First-principles data

Task: estimate the r2SCAN result for the (10-10) surface of wurtzite InP (P63mc) (3.6 Å film).
Answer: valence band maximum below the vacuum level 5.45 eV
Experiment gives InP (F-43m) an ionisation energy of 5.7 eV (photoemission threshold).

Q: What does PBE give for the (001) face of rutile-type silica (16.2 Å film)?
A: The valence band maximum below the vacuum level is 6.67 eV.
Experiment gives SiO2 (amorphous) an ionisation energy of 9.4 eV.

Task: estimate the PBE result for a sheet of Mo4Se3STe4 (remark: doubtful).
Answer: valence band maximum below the vacuum level 4.74 eV

Task: estimate the HSE06@PBE result for a (0001) film of rhodium(III) sulfide (about 8 Å thick, with Al for the outermost Rh).
Answer: valence band maximum below the vacuum level 6.89 eV

Task: estimate the PBE+D3(BJ) result for a (11-20) film of Al4C2Si (about 7 Å thick (on the ordered crystal's own axes)).
Answer: valence band maximum below the vacuum level 4.15 eV

Q: What does PBEsol give for the (110) surface of Si2N2O (Cmc21) (4.7 Å film)?
A: The valence band maximum below the vacuum level is 6.82 eV.

Task: estimate the PBEsol result for the (001) face of cubic rubidium borohydride (F-43m, No. 216) (13.9 Å film).
Answer: valence band maximum below the vacuum level 6.42 eV

Q: What does PBE give for the (100) face of zirconium diselenide (Pca2_1, No. 29) (13.3 Å film)?
A: The valence band maximum below the vacuum level is 4.06 eV.
In experiments on ZrSe2 (P-3m1), the ionisation energy is 6.12 eV (single crystal, (001) face, photoemission).

Task: estimate the optB88-vdW result for a sheet of 1T-hafnium disulfide (4 layers).
Answer: valence band maximum below the vacuum level 6.72 eV

Q: What does PBE+D3(BJ) give for the (11-20) face of Zn2SSe (R3m, No. 160) (7.8 Å film)?
A: The valence band maximum below the vacuum level is 5.84 eV.

Q: What does HSE06@PBE give for a sheet of In4TeS3 (remark: doubtful)?
A: The valence band maximum below the vacuum level is 6.01 eV.

Task: estimate the LDA result for the (11-20) surface of CdHg4Te5 (R3m) (4.6 Å film).
Answer: valence band maximum below the vacuum level 5.25 eV

Task: estimate the PBE+D3(BJ) result for a sheet of BiSb3Te6 (Cm) (1 layer).
Answer: valence band maximum below the vacuum level 5.02 eV

Q: What does r2SCAN give for the (100) face of beta-lithium sulfate (8.1 Å film)?
A: The valence band maximum below the vacuum level is 7.47 eV.

Q: What does PBE give for the (010) surface of monoclinic HfO2 (P21/c) (10.4 Å film)?
A: The valence band maximum below the vacuum level is 3.67 eV.

Task: estimate the vdW-DF-C09 result for the (100) face of orthorhombic strontium hafnate (Pnma, No. 62) (11.6 Å film).
Answer: valence band maximum below the vacuum level 5.61 eV

Q: What does PBEsol give for the (001) surface of open-framework Si (Si24) (Cmcm) (6.3 Å film, hydrogen-capped)?
A: The valence band maximum below the vacuum level is 4.49 eV.

Q: What does PBE give for the (11-20) face of Mg2SSe (P3m1, No. 156) (6.2 Å film)?
A: The valence band maximum below the vacuum level is 6.00 eV.

Task: estimate the RPBE result for the (10-10) face of potassium hexafluorogermanate (P-3m1, No. 164) (4.9 Å film).
Answer: valence band maximum below the vacuum level 6.67 eV

Q: What does HSE06 give for a sheet of monoclinic indium monoselenide (1 layer)?
A: The valence band maximum below the vacuum level is 5.89 eV.

Task: estimate the SCAN result for a (110) film of CdO (about 14 Å thick).
Answer: valence band maximum below the vacuum level 5.92 eV

Task: estimate the PBE result for a sheet of ScGe2SbSe5 (remark: doubtful).
Answer: valence band maximum below the vacuum level 4.79 eV

Task: estimate the HSE06 result for the (11-20) face of Al2PAs (R3m, No. 160) (17.8 Å film).
Answer: valence band maximum below the vacuum level 5.93 eV

Q: What does r2SCAN give for a sheet of SnPbO2 (P4/nmm) (2 layers)?
A: The valence band maximum below the vacuum level is 5.59 eV.